{"compound": "YMn₂In", "space_group": "R3m", "method": "DFT-PBEsol", "remark": "doubtful", "average DOS within approximately ±0.2 eV of the Fermi level [states/eV per atom]": 0.695, "Fermi velocity averaged over the Fermi surface [10⁵ m/s]": 2.129, "spin polarisation of the electronic states near the Fermi level [%]": 29.12, "largest local spin magnetic moment μ_spin [μB]": 2.132}
{"compound": "L12 HfPt3", "space_group": "Pm-3m", "method": "TM", "volume [Å^3/atom]": 15.8, "experiment": "HfPt3 (P63/mmc): volume 15.83 Å³/atom (diffraction)"}
{"compound": "NiPt₂Co", "space_group": "P4/mmm", "method": "DFT (r2SCAN)", "average DOS within approximately ±0.4 eV of the Fermi level [states/eV per atom]": 0.775, "spin polarisation of the electronic states near the Fermi level [%]": -57.62, "maximum zone-centre vibrational frequency of the computational cell [cm-1]": 247.7, "largest local spin magnetic moment μ_spin [μB]": 2.219}
{"compound": "MoSiGe", "space_group": "P3212", "system": "+1.5% biaxial strain in the (0001) plane", "method": "r²SCAN+D3(BJ)-ATM", "volume [Å^3/atom]": 14.3}